| Crystal | Symmetry | Case | Functional | Cell volume per atom [Å³/atom] | experiment |
|---|---|---|---|---|---|
| BGaLi2Se4 | #82 | - | optB86b-vdW | 21 | - |
| Se2Sn3Te | #15 | - | DFT-r2SCAN | 29 | - |
| In4K | #139 | - | DFT-r2SCAN | 30 | - |
| Cd4MgSe5TeZn | #8 | - | DFT-HSE06 | 29 | - |
| SrAg | Pm-3m | - | MACE-MPA-0 (machine-learned potential) | 31 | SrAg (Pnma): volume = 31.64 Å³/atom (diffraction) |
| Au2In2BiSb | P-4m2 | +3% biaxial strain in the (001) plane | PET-OMat-S (machine-learned potential) | 27 | - |
| HfInIrMg | #216 | - | MACE-MPA-0+D3(BJ) (machine-learned potential) | 17 | - |
| ordered Ga0.5Al0.5P0.5As0.5 | #160 | uniaxially strained by -3% along [0001] | DFT-HSE06 | 21 | - |
| NbS | #187 | - | DFT (LDA) | 15 | volume = 15.55 Å³/atom (diffraction) |
| β-cristobalite-type GeO2 | #122 | +2% isotropic strain within the (001) plane | WC | 16 | unstrained GeO2 (P42/mnm): volume = 9.26 Å³/atom (diffraction) |
| CuNb3Ru4 | #139 | -3.6% isotropic strain within the (001) plane | SevenNet-l3i5 (machine-learned potential) | 15 | - |
| AgBaSi6 | #123 | - | DFT-HSE06 | 20 | - |
| HfN3TiZr | #44 | - | DFT-r2SCAN | 11 | - |
| ordered Sn0.875Ge0.125 | #8 | at 6 GPa | PET-OMat-S (machine-learned potential) | 31 | - |
| L12 Pd3Pt | - | - | DFT-r2SCAN | 15 | - |
| cubic perovskite CaO3Sn | #221 | - | HISS | 13 | volume = 10.97 Å³/atom (diffraction) |
| Zn6S3Se2Te | P3m1 | +0.75% biaxial strain in the (0001) plane | DFT (LDA) | 21 | - |
| Rb2AlF6 | P-3m1 | - | DFT-r2SCAN | 15 | - |
| K3Rb3SSe3Te2 | #146 | - | SOGGA11 | 50 | - |
| Si | Pbam | - | r2SCAN+rVV10 | 21 | Si (Fd-3m): volume = 20.02 Å³/atom (diffraction) |
| BaSbAsO6 | P312 | at 4 GPa | SevenNet-l3i5+D3(BJ) (machine-learned potential) | 14 | - |
| CsKF2 | R-3m | - | SCAN+rVV10 | 22 | - |
| cubic antiperovskite Ba3OSn | - | - | DFT-HSE06 | 33 | volume = 32.34 Å³/atom (diffraction) |
| ordered Ba0.5Sr0.5ZnOS | #156 | - | r2SCAN+D3(BJ) | 20 | - |